Simulation summary

formula & symmetry & case & functional & remark & result & measured \\
\hline
CoGaS & Pmn2$_1$, No. 31 & at the lattice parameters of IrGaS & r2SCAN & - & mean nearest-neighbour distance 2.287 Å; average of the 8 shortest interatomic distances from the Co site 2.552 Å & - \\
TiNbCAs & P63mc & - & PBEsol & - & mean atomic volume 13 Å^3/atom & - \\
Mo2SiGe & Cmmm & on the lattice of Ti2SiGe & OFR2 & - & N(E) within ~0.2 eV of E$_F$ 0.910 states/eV per atom; average Fermi velocity 4.501 10⁵ m/s & - \\
AgCuIn$_2$ & Amm2, No. 38 & - & r2SCAN+SOC & - & calculated electronic band gap 0.0 eV & - \\
RbSr$_2$O$_6$I & R$\bar{3}$, No. 148 & - & PBEsol & - & electron effective mass m* 0.56 mₑ & - \\
Zr$_3$STe$_5$ & P3m1, No. 156 & - & vdW-DF & - & mean atomic volume 33 Å^3/atom & - \\
wurtzite GaAs & P63mc & - & PBEsol & without LO-TO splitting & highest phonon wavenumber at q = 0 (without LO–TO splitting) 264 cm⁻¹ & GaAs (P63mc): highest zone-centre phonon 267 cm⁻¹ (nanostructure, Raman scattering at room temperature) \\
TaCr$_2$Mn & F$\bar{4}$3m, No. 216 & - & PBEsol+SOC & - & N(E) within ~0.2 eV of E$_F$ 0.714 states/eV per atom & - \\
Ga$_6$AlAs$_7$ & I$\bar{4}$m2, No. 119 & - & AM05 & - & calculated lowest direct band-gap energy E$_{dir}$ 0.643 eV & - \\
LiAu5Al & P4/mmm & - & PBEsol & - & lowest ω$_{opt}$(Γ) (< 0 if imaginary) 59.35 cm⁻¹; basal-plane ρ$_e$-ph at room temperature 8.238 μΩ·cm; phonon contribution to the c-axis resistivity at room temperature 8.799 μΩ·cm; electron-phonon coupling constant λ 0.358; electronic MFP λ$_e$ (T = 300 K) 13.53 nm & - \\
SrAuGe$_3$ & I4mm, No. 107 & - & SOGGA & - & ΔH$_f$ -0.5 eV/atom & - \\
InAl2As2P & P3m1 & - & HSE06 & - & calculated electronic band gap 1.6 eV & - \\
Sc6BiSb3Te2 & C2 & - & PET-OMat-S (machine-learned potential) & - & transverse elastic wave velocity in the polycrystal 2.319 km/s; Debye temperature (elastic) 260.0 K & - \\
MoZn6 & Fm-3m & - & HISS & - & N(E) within ~0.2 eV of E$_F$ 0.427 states/eV per atom & - \\
Ca$_2$Pd$_3$Au & R$\bar{3}$m, No. 166 & - & PBEsol & - & (ρλ)_ab 17.39 10⁻¹⁶ Ω m²; ρλ along the c-axis 13.60 10⁻¹⁶ Ω m²; Hill-averaged Poisson ratio 0.319; longitudinal sound velocity v$_l$ (polycrystalline) 4.369 km/s; transverse elastic wave velocity in the polycrystal 2.255 km/s; Debye temperature (elastic) 282.2 K & - \\
hexagonal diamond Sn & - & (0001)-plane biaxial strain: -1.5%, cell clamped out of plane & PBEsol & without LO-TO splitting & highest phonon wavenumber at q = 0 (without LO–TO splitting) 197 cm⁻¹ & unstrained Sn (beta-Sn, body-centred tetragonal, I41/amd): highest zone-centre phonon 125.1 cm⁻¹ (300 K, Raman scattering) \\